the study of adsorption in HSE06+D4 (starting from r2SCAN's structures) run on monoclinic Li2FeGaO4 [No. 7], (010) surface plane finished: HSE06+D4 adsorption energy of oxygen = 3.66 eV
r2SCAN+rVV10 run on Hg5SeS4 [P3m1], (10-10) surface finished: surface energy γ = 0.31 J/m²
r²SCAN run on Co4Ni15Ge [P4/mmm] finished: mass per unit volume = 9.19 g/cc, formation energy with respect to competing phases = 30 meV per atom, cohesive energy of the solid = 4.66 eV atom⁻¹, density of states at the Fermi energy = 0.99 per eV per atom
optB86b-vdW run on monoclinic PbTe3 [No. 11] finished: net magnetic moment μ = 0.00 μ_B/atom
HSEsol run on triclinic Mg15Cd8ZnTe8Se16 [No. 1] finished: calculated band gap Eg = 2.68 eV
r2SCAN+rVV10 run on tetragonal AgMg2AlTe4 [No. 121] finished: mass per unit volume = 4.53 g/cc, formation energy with respect to competing phases = 6 meV per atom, cohesive energy of the solid = 3.28 eV atom⁻¹
r²SCAN run on orthorhombic Rb2FeO4 [No. 62] finished: largest atomic magnetic moment = 1.28 Bohr magnetons, spontaneous magnetization = 0.00 T, energy gain of the FM state over the most stable alternative spin configuration = -1 meV per magnetic atom
r²SCAN run on orthorhombic NdCrO3 finished: E_f = -3.16 eV atom⁻¹
r²SCAN run on hexagonal HoPtIn [No. 189] finished: bulk modulus K = 113 GPa
r²SCAN run on hexagonal Zr10In3Bi3 [No. 189] finished: mass per unit volume = 8.38 g/cc, formation energy with respect to competing phases = -18 meV per atom, cohesive energy of the solid = 4.86 eV atom⁻¹, density of states at the Fermi energy = 0.54 per eV per atom
r²SCAN run on monoclinic RhSnS [No. 14] finished: mass per unit volume = 7.49 g/cc, formation energy with respect to competing phases = -5 meV per atom, cohesive energy of the solid = 4.49 eV atom⁻¹
r²SCAN run on trigonal La2ZrN3 [No. 164] finished: elongation of the Wulff shape = 1.05, equilibrium morphology flatness = 1, fraction of the Wulff shape covered by the predominant {hkl} family = 100 %, weighted surface energy γ̄ (Wulff shape) = 0.76 J/m², E_f of a 5 nm nanoparticle = -1.521 eV atom⁻¹, sphericity (Wulff construction) = 0.81
r²SCAN run on orthorhombic Nb2Pt3 [No. 71], (110) surface plane finished: meta-GGA (r2SCAN) adsorption energy for *O = -2.38 eV, r²SCAN adsorption energy of OH = -2.01 eV, r²SCAN adsorption energy difference ΔE_O − ΔE_OH = -0.37 eV
r2SCANh run on tetragonal BaHfN2 [No. 129] finished: calculated direct gap Eg^dir = 2.34 eV, calculated energy gap including spin-orbit interaction = 2.25 eV, mass per unit volume = 7.99 g/cc, formation energy with respect to competing phases = -118 meV per atom [measured: smallest direct gap = 2.18 eV (298 K, diffuse reflectance), band gap = 2.17 eV (polycrystal, optical absorption edge)]
a calculation of effective masses (r2SCAN on HSE06's structure, without spin-orbit coupling) run on stannite CuZn2GaSe4 [I-42m] finished: DOS effective mass of electrons mde = 0.11 m₀, hole density-of-states effective mass = 1.07 m₀, average hole effective mass = 0.86 m₀, minimum energy separation to the next conduction band for states near the CBM = 1.51 eV, lightest principal electron mass = 0.11 m₀, electron effective mass in the heaviest direction = 0.12 m₀
a hybrid's calculation of manganese's light (HSE06 ΔSCF on r2SCAN+U's structure, scaled to measurement) run on Mg2ZnSe2S [Cmc21] finished: Mn²⁺ photoluminescence (PL) energy = 2.186 eV